First-principles data

crystal  symmetry  system  theory  remark  result  experiment
InAlPSb  P3m1  -2.4% biaxial strain in the (10-10) plane  DFT-r2SCAN  -  lattice constant c 6.907 Å; density 4.625 g/cm³; mean distance to the nearest neighbour 2.526 Å; shortest distance from Al to its first shell of neighbours 2.479 Å; longest distance from Al to its first shell of neighbours 2.618 Å; strain normal to the (10-10) plane 1.813 %  -
K$_2$S  P6$_3$/mmc  -  DFT-PBEsol  doubtful  lattice constant c 7.003 Å  -
Ti$_3$Zr$_2$Ba$_2$O$_{12}$  R$\bar{3}$  ε_[11$\bar{2}$0] = +1.5%, uniaxial  DFT-PBEsol  -  lattice constant c 28.28 Å; density 5.486 g/cm³; mean distance to the nearest neighbour 1.999 Å; shortest distance from O to its first shell of neighbours 1.855 Å; longest distance from O to its first shell of neighbours 2.169 Å; mean transverse strain -0.495 %  -
ordered ScVGe$_{0.5}$Si$_{0.5}$  P4mm  ε_[100] = -2%, uniaxial  DFT-PBE  -  lattice constant c 7.202 Å; density 4.783 g/cm³; mean distance to the nearest neighbour 2.631 Å; shortest distance from Ge to its first shell of neighbours 2.608 Å; longest distance from Ge to its first shell of neighbours 2.913 Å; mean transverse strain 0.998 %  -
Ni$_2$CoSi$_6$  I4/mmm  ε_[100] = -1%, uniaxial  DFT-PBE  -  lattice constant c 16.29 Å; density 4.867 g/cm³; mean distance to the nearest neighbour 2.320 Å; shortest distance from Si to its first shell of neighbours 2.312 Å; longest distance from Si to its first shell of neighbours 2.762 Å; mean transverse strain 0.305 %  -
CsO$_3$Cl  P2$_1$/m  -  DFT-PBEsol  doubtful  lattice constant c 7.529 Å  -
Sr2ZrSnO6  I4/m  -2% biaxial strain in the (110) plane  DFT-PBEsol  -  lattice constant c 8.079 Å; density 6.108 g/cm³; mean distance to the nearest neighbour 2.139 Å; shortest distance from Sr to its first shell of neighbours 2.561 Å; longest distance from Sr to its first shell of neighbours 2.847 Å; strain normal to the (110) plane 1.311 %  -
ordered CuIn$_{0.5}$Al$_{0.5}$O$_2$  P$\bar{3}$m1  (10$\bar{1}$0)-plane biaxial strain: -1%  DFT-PBEsol  -  lattice constant c 11.39 Å; density 5.948 g/cm³; mean distance to the nearest neighbour 1.875 Å; shortest distance from Al to its first shell of neighbours 1.971 Å; longest distance from Al to its first shell of neighbours 2.006 Å; strain normal to the (10-10) plane 1.039 %  -
CuNiCo  P3m1  (10$\bar{1}$0)-plane biaxial strain: -1.5%  DFT (LDA)  -  lattice constant c 5.935 Å; density 9.897 g/cm³; mean distance to the nearest neighbour 2.379 Å; shortest distance from Ni to its first shell of neighbours 2.370 Å; longest distance from Ni to its first shell of neighbours 2.453 Å; strain normal to the (10-10) plane 1.295 %  -
PbSnSeTe  R3m  -  rVV10  doubtful  lattice constant c 22.02 Å  -
Cd2SSe  P-4m2  +1% uniaxial strain along [100]  DFT-PBE  -  lattice constant c 6.023 Å; density 4.982 g/cm³; mean distance to the nearest neighbour 2.608 Å; shortest distance from Cd to its first shell of neighbours 2.586 Å; longest distance from Cd to its first shell of neighbours 2.674 Å; mean transverse strain -0.346 %  -
cesium zinc chloride Cs3ZnCl5  I4/mcm  ε_[100] = +1.5%, uniaxial  DFT-PBEsol  -  lattice constant c 14.27 Å; density 3.540 g/cm³; mean distance to the nearest neighbour 2.782 Å; shortest distance from Cs to its first shell of neighbours 3.387 Å; longest distance from Cs to its first shell of neighbours 3.826 Å; mean transverse strain -0.437 %  unstrained Cs3ZnCl5 (I4/mcm): a = 9.242, c = 14.493 Å (292 K, diffraction)